Computed values

## Cu₂PdCoN (P4/mmm), biaxially strained by -3% in the (001) plane
PET-OMat-S (machine-learned potential) results
remark: without LO-TO splitting
highest-frequency Γ mode without LO–TO splitting: 624 cm⁻¹

## ordered Ga₀.₄Al₀.₆N (I4/mmm), 4 GPa
WC results
theoretical Eg^dir: 2.940 eV
experiment: Ga0.4Al0.6N (alloy, P63mc): band gap = 5.0 eV (film, 10 K, band-edge photoluminescence peak)

## GaAu₂Y₃ (P4/mmm), +1.5% uniaxial strain parallel to [100]
r2SCAN+SOC results
volume: 23.0 Å³/atom

## SrBaB₂S₅ (P1)
RS-DDH results
theoretical energy band gap: 4.33 eV

## Ti₂S₄Br₃Cl (P1)
rVV10 results
remark: without LO-TO splitting
highest-frequency Γ mode without LO–TO splitting: 551 cm⁻¹

## Zn₃La₂Ca (P4/mmm)
HSE06 hybrid DFT results
E_form: -0.30 eV/atom

## W₂VC₂N (Amm2)
HISS results
density of electronic states g(E) within roughly 0.2 eV on either side of the Fermi level: 0.059 states/eV per atom

## ZrGa2Ge (I4/mmm)
HSE06 hybrid DFT results
density of electronic states g(E) within roughly 0.2 eV on either side of the Fermi level: 0.451 states/eV per atom
average Fermi velocity: 5.850 10⁵ m/s

## TiNbGaC (P-6m2)
DFT (PBEsol) results
wavenumber of the lowest-lying optical phonon at the Brillouin zone centre (negative if imaginary): 89.21 cm⁻¹
phonon-induced electrical resistivity parallel to the basal plane at 300 K: 24.58 micro-ohm cm
phonon-limited resistivity along the c axis at 300 K: 42.32 micro-ohm cm
dimensionless electron–phonon coupling λel-ph: 0.238
electron mean free path (EMFP) at 300 K: 8.344 nm

## CdKRbO₂ (I4mm)
PET-MAD-S 1.6 (machine-learned potential) results
volume: 22.6 Å³/atom

## Ga₂CoRh₃ (P2/m)
DFT (PBEsol) results
remark: doubtful: it relaxed to a cell whose proportions differ from the given one's by over 8%
density of electronic states g(E) within roughly 0.2 eV on either side of the Fermi level: 1.022 states/eV per atom
spin polarisation of the electronic states near the Fermi level: -72.60 %
G_VRH: 63.30 GPa
Young's modulus E in the Hill approximation: 173.4 GPa
largest local magnetic moment (spin contribution): 1.940 μ_B
isotropic Poisson ratio (VRH): 0.370

## Sr3FeCu2O6 (C2/m), on the lattice of Ca3FeCu2O6
HSE12s results
largest local magnetic moment (spin contribution): 3.598 μ_B

## CuPt₇ (Fm3̄m)
AM05 results
volume: 14.5 Å³/atom
experiment: volume = 14.77 Å³/atom (diffraction)

## scheelite-type yttrium vanadate, biaxially strained by -1% in the (100) plane
r2SCAN meta-GGA results
theoretical Eg^dir: 3.143 eV
experiment: unstrained YVO4 (I41/amd): band gap = 3.78 eV (optical absorption)

## Nb₂LuLaO₈ (Cm), +2% biaxial strain in (001), no Poisson relaxation
DFT (PBEsol) results
theoretical Eg^dir: 3.089 eV

## IrZr₂ (I4/mcm), under +3% shear between [100] and [001]
r2SCAN meta-GGA results
average nearest-neighbor distance ⟨dNN⟩: 2.774 angstrom
shortest bond length from Zr to its first coordination sphere: 2.774 angstrom
d_max from Zr to its first coordination shell: 3.735 angstrom

## Tm2In (P63/mmc), at 3 GPa
DFT (PBEsol) results
lattice parameter along the a axis: 5.198 angstrom
c lattice constant: 6.578 angstrom
crystallographic density Dx: 9.769 g/cm3
average nearest-neighbor distance ⟨dNN⟩: 3.097 angstrom
shortest bond length from In to its first coordination sphere: 3.001 angstrom
d_max from In to its first coordination shell: 3.422 angstrom
experiment: Tm2In (P63/mmc) at ambient pressure: a = 5.274, c = 6.621 Å (powder)

## ordered GeSe₀.₇₅Te₀.₂₅ (Cmmm)
SevenNet-l3i5 (machine-learned potential) results
bulk elastic modulus: 53 GPa
experiment: GeSe0.75Te0.25 (alloy, P63mc): bulk modulus = 20 GPa (synchrotron powder XRD in a diamond anvil cell)

## Ba2AgAs (Fm-3m)
DFT (PBEsol) results
remark: without LO-TO splitting
highest-frequency Γ mode without LO–TO splitting: 101 cm⁻¹

## Zn₂Hg₂S₃Se (P3m1)
DFT (PBEsol) results
remark: without LO-TO splitting
highest-frequency Γ mode without LO–TO splitting: 327 cm⁻¹

## K₄Rb₄SeS₃ (Pm)
optB88-vdW results
remark: doubtful: it includes the strain energy of another functional's geometry
E_form: -1.26 eV/atom

## Zr₃MoSTe₇ (P3m1)
rVV10 results
density of electronic states g(E) within roughly 0.4 eV on either side of the Fermi level: 0.537 states/eV per atom
G_VRH: 19.62 GPa
Young's modulus E in the Hill approximation: 48.83 GPa
C11: 78.44 GPa
C12: 18.30 GPa
C13: 17.48 GPa

## CdO (cadmium(II) oxide) (R3m)
r2SCAN meta-GGA results
remark: without LO-TO splitting
highest-frequency Γ mode without LO–TO splitting: 460 cm⁻¹
experiment: CdO (rocksalt, Fm-3m): highest zone-centre phonon = 262 cm⁻¹ (infrared measurements)

## NiTi₂La (P4/mmm)
BEEF-vdW results
volume: 19.2 Å³/atom